First-principles data

1. Fe2PdMn [P3m1]: PET-OMat-S (machine-learned potential) (remark: not the ground state) lowest optical phonon at the zone centre (negative if imaginary) 83.00 cm⁻¹
2. GeBi2Te4, two-dimensional crystal, biaxially strained in plane by +1.5%: DFT-HSE06 (remark: doubtful) electron affinity 5.2 eV
3. L12 TiAl3 [Pm-3m]: DFT-r2SCAN density of states within about 0.2 eV of the Fermi level 0.540 states/eV per atom, shear modulus (Hill average) 79.01 GPa, Young's modulus (Hill average) 193.2 GPa, energy relative to the I4/mmm structure 22.87 meV/atom, Poisson's ratio (Hill average) 0.223, longitudinal speed of sound in a polycrystal 8.005 km/s; vs expt.: TiAl3 (tI8, I4/mmm): shear modulus 93 GPa (polycrystal, average of single-crystal constants); TiAl3 (I4/mmm): Young's modulus 215 GPa, Poisson's ratio 0.16 (single crystal)
4. TeSe5 [C2], +1% equibiaxial strain in (010): DFT-PBEsol energy relative to the unstrained cell 1.069 meV/atom, mean in-plane stress, positive in tension 0.716 GPa
5. MgGe2PbO5 [P3m1]: vdW-DF-cx (remark: doubtful: the gap is so narrow that the bands may be crossed or inverted) theoretical band gap 0.0 eV
6. CuAlTi2O6 [R3]: PBE+rVV10L (remark: doubtful: it includes the strain energy of another functional's geometry) energy of formation -2.6 eV/atom
7. 2H-TaS2: DFT (LDA) (remark: doubtful: it includes the strain energy of another functional's geometry) energy of formation -1.2 eV/atom; vs expt.: formation enthalpy -354 kJ/mol (powder, Kubaschewski's thermochemical tables)
8. L12 Ni3Pt [Pm-3m]: DFT-PBEsol density of states within about 0.2 eV of the Fermi level 1.624 states/eV per atom, mean Fermi velocity 2.568 10⁵ m/s, spin polarisation near the Fermi level -61.63 %, largest spin moment on one atom 0.706 μB
9. Ga2AlAs3 [P3m1], -1.5% equibiaxial strain in (0001): PBE0@PBE theoretical smallest direct gap 2.356 eV
10. ordered AlP0.5As0.5 [R3m], uniaxial [0001] strain of +1%: PBE+D3 theoretical band gap 1.4 eV
11. ordered Sc0.8Ga0.2N [C2/m], -1% equibiaxial strain in (100): DFT-PBE volume 11 Å³/atom
12. Pb2ZrTiO6 [Pmm2]: DFT-r2SCAN (remark: doubtful: it includes the strain energy of another functional's geometry) energy of formation -2.7 eV/atom